{"compound": "PtPd2Al", "space_group": "I4/mcm", "method": "r2SCAN+SOC", "calculated band-gap energy [eV]": 0.0}
{"compound": "cubic GaSb", "method": "PBE0", "calculated band-gap energy [eV]": 1.5, "observed": "band gap 0.81 eV (zincblende, 4 K)"}
{"compound": "Ga4AlN4Sb", "space_group": "Imm2", "method": "r2SCAN-L", "calculated band-gap energy [eV]": 0.0}
{"compound": "LaYBi2", "space_group": "R-3m", "system": "ε_biax = -0.5% in the (10-10) plane", "method": "rev-vdW-DF2", "calculated band-gap energy [eV]": 0.0}
{"compound": "HfSn2PtS8", "space_group": "C2/m", "system": "ε_biax = -3% in the (100) plane", "method": "DD-r2SCANH+SOC", "calculated band-gap energy [eV]": 1.7}
{"compound": "Ru3Ir", "space_group": "P-6m2", "method": "r²SCAN", "calculated band-gap energy [eV]": 0.0}
{"compound": "BaBiSbO6", "space_group": "P312", "method": "HSE06", "calculated band-gap energy [eV]": 3.3}
{"compound": "CaLuNO", "space_group": "Pmma", "method": "DD-RSH-CAM", "calculated band-gap energy [eV]": 3.2}
{"compound": "hexagonal Sb2Te", "system": "ε_biax = +3% in the (0001) plane", "method": "HISS+SOC", "remark": "doubtful", "calculated band-gap energy [eV]": 0.2}
{"compound": "B6P", "space_group": "R-3m", "method": "HSEsol", "calculated band-gap energy [eV]": 3.2, "observed": "band gap 3.4 eV (rhombohedral, 298 K, indirect)"}
{"compound": "TaNbCo6", "space_group": "P4/mmm", "method": "HSE12s+SOC", "calculated band-gap energy [eV]": 0.0}
{"compound": "TaPt2", "space_group": "I4/mmm", "method": "HSE06", "calculated band-gap energy [eV]": 0.0}
{"compound": "NbW2CN2", "space_group": "Amm2", "method": "LDA", "calculated band-gap energy [eV]": 0.0}
{"compound": "scheelite-type BaWO4", "system": "under 4.5 GPa", "method": "HSE03+SOC", "calculated band-gap energy [eV]": 6.0}
{"compound": "ZrTe2", "space_group": "R-3m", "system": "-2.4% uniaxial strain along [11-20]", "method": "vdW-DF3-opt2", "calculated band-gap energy [eV]": 0.0}
{"compound": "Ti6Zn2AlIn3", "space_group": "I4mm", "method": "HSE06", "calculated band-gap energy [eV]": 0.0}
{"compound": "MgAgAs", "space_group": "P4/nmm", "system": "keeping the MgAgSb lattice", "method": "LDA", "calculated band-gap energy [eV]": 0.0}
{"compound": "W2MoS5Te", "space_group": "P3m1", "method": "HISS", "calculated band-gap energy [eV]": 0.7}
{"compound": "WC-type TaC", "space_group": "P-6m2", "system": "+3.38% shear strain between [11-20] and [1-100]", "method": "PBEsol", "calculated band-gap energy [eV]": 0.0}
{"compound": "MgZnGeS4", "space_group": "I-4", "system": "keeping the CdZnGeS4 lattice", "method": "vdW-DF-cx", "calculated band-gap energy [eV]": 2.2}
{"compound": "SrNi2Ga3", "space_group": "P6/mmm", "method": "LAK", "calculated band-gap energy [eV]": 0.0}
{"compound": "BeZn4S5", "space_group": "I-4m2", "system": "keeping the BeZn4Se5 lattice", "method": "r²SCAN", "calculated band-gap energy [eV]": 2.4}
{"compound": "Cs2CaS2", "space_group": "Ibam", "method": "HSE06", "calculated band-gap energy [eV]": 3.5}
{"compound": "HfZr4Cu", "space_group": "P4/mmm", "method": "HISS+SOC", "calculated band-gap energy [eV]": 0.0}